alpha-Na2MgPb: calculated and measured properties

Band gap
- calculated, PW91: 0.00 eV
- calculated, WC+SOC: 0.00 eV
- calculated, HSE06+D3(BJ): 0.00 eV
- calculated, PBE: 0.00 eV
- calculated, WC: 0.00 eV
- calculated, r²SCAN: 0.00 eV
- calculated, optB86b-vdW: 0.00 eV
- calculated, LDA: 0.00 eV
- calculated, HSE06: 0.00 eV
- calculated, TPSS: 0.00 eV
- calculated, PBEsol: 0.00 eV
- calculated, r²SCAN+SOC: 0.00 eV
- calculated, LAK: 0.00 eV
- calculated, r²SCAN+rVV10: 0.00 eV
- experiment: 0 eV (metallic, no gap)